formula	symmetry	system	functional	result	expt.
GaAlNP	R3m	-	PBE	lattice constant a 3.549 Å; lattice constant c 17.54 Å; density 3.689 g/cm³; mean distance to the nearest neighbour 2.050 Å; shortest distance from Ga to its first shell of neighbours 2.134 Å; longest distance from Ga to its first shell of neighbours 2.355 Å	-
Gd2FeNi3	P63/mmc	-	PBE+U	lattice constant a 5.214 Å; lattice constant c 8.220 Å	-
BiNbC2	P63mc	-	r²SCAN+D3(BJ)	lattice constant a 3.463 Å; lattice constant c 14.70 Å; density 7.089 g/cm³; mean distance to the nearest neighbour 2.120 Å	-
Li2PtF6	P42/mnm	-	PBEsol	lattice constant a 4.636 Å; lattice constant c 9.166 Å; density 5.444 g/cm³; mean distance to the nearest neighbour 1.962 Å; shortest distance from Pt to its first shell of neighbours 1.949 Å; longest distance from Pt to its first shell of neighbours 1.951 Å	a = 4.65, c = 9.14 Å (trirutile); Li2PtF6 (Na2SnF6 type, P21/c): density 5.41 g/cm³ (X-ray)
In	Pm-3m	-	PBE	lattice constant a 3.069 Å	-
GaInPSb	R3m	-0.8% uniaxial strain along [0001]	PBEsol	lattice constant a 4.246 Å; lattice constant c 20.57 Å; density 5.231 g/cm³; mean distance to the nearest neighbour 2.471 Å; shortest distance from Sb to its first shell of neighbours 2.615 Å; longest distance from Sb to its first shell of neighbours 2.806 Å	-
TiMoSi4	P2/c	-	r2SCAN	lattice constant a 5.923 Å; lattice constant b 4.663 Å; lattice constant c 5.939 Å; density 5.191 g/cm³; mean distance to the nearest neighbour 2.501 Å; β of the conventional cell 92.28 °	-
MoRu9	P-6m2	-1.5% biaxial strain in the (0001) plane	r2SCAN	lattice constant a 2.674 Å; lattice constant c 21.65 Å; density 12.45 g/cm³; mean distance to the nearest neighbour 2.642 Å; shortest distance from Ru to its first shell of neighbours 2.631 Å; longest distance from Ru to its first shell of neighbours 2.734 Å	-
Sc4Te2Se	R-3m	-	PBEsol	lattice constant a 3.824 Å; lattice constant c 38.99 Å; density 5.187 g/cm³; mean distance to the nearest neighbour 2.810 Å; shortest distance from Sc to its first shell of neighbours 2.680 Å; longest distance from Sc to its first shell of neighbours 3.254 Å	-
Co2OS	P-6m2	-	PBEsol	lattice constant a 3.034 Å; lattice constant c 5.020 Å; density 6.885 g/cm³; mean distance to the nearest neighbour 2.152 Å; shortest distance from S to its first shell of neighbours 2.150 Å; longest distance from S to its first shell of neighbours 2.150 Å	-
TaNb3As2P2	Pmm2	-3.6% biaxial strain in the (001) plane	r2SCAN	lattice constant a 3.267 Å; lattice constant b 3.274 Å; lattice constant c 12.04 Å; density 8.657 g/cm³; mean distance to the nearest neighbour 2.531 Å; shortest distance from P to its first shell of neighbours 2.511 Å	-
NbTiSi4	C2/m	+1.5% biaxial strain in the (001) plane	r2SCAN	lattice constant a 14.01 Å; lattice constant b 3.582 Å; lattice constant c 7.108 Å; density 4.713 g/cm³; mean distance to the nearest neighbour 2.499 Å; shortest distance from Si to its first shell of neighbours 2.355 Å	-
Ni2Ag3Cu2Ga	Pmmm	-	PBE	lattice constant a 3.820 Å; lattice constant b 4.049 Å; lattice constant c 7.324 Å; density 9.350 g/cm³; mean distance to the nearest neighbour 2.620 Å; shortest distance from Cu to its first shell of neighbours 2.631 Å	-
Cs2SeBr6	Fm-3m	-2.4% uniaxial strain along [111]	PBEsol	lattice constant a 10.64 Å; density 4.553 g/cm³; mean distance to the nearest neighbour 2.830 Å; shortest distance from Br to its first shell of neighbours 2.576 Å; longest distance from Br to its first shell of neighbours 2.576 Å; mean transverse strain 0.613 %	-
rock salt HfC	-	-	LDA	lattice constant a 4.579 Å; density 13.18 g/cm³; mean distance to the nearest neighbour 2.289 Å; shortest distance from Hf to its first shell of neighbours 2.289 Å; longest distance from Hf to its first shell of neighbours 2.289 Å	a = 4.641 Å, density 12.76 g/cm³ (cubic, theoretical density)
PbZrO3	Amm2	-1.6% biaxial strain in the (001) plane	r2SCAN	lattice constant a 4.072 Å; lattice constant b 5.801 Å; lattice constant c 6.114 Å; density 7.966 g/cm³; mean distance to the nearest neighbour 2.092 Å; shortest distance from Zr to its first shell of neighbours 2.011 Å	PbZrO3 (Amm2): a = 4.134, b = 5.89, c = 5.897 Å (diffraction, on the paper's own axes); unstrained PbZrO3 (Pbam): density 8.3 g/cm³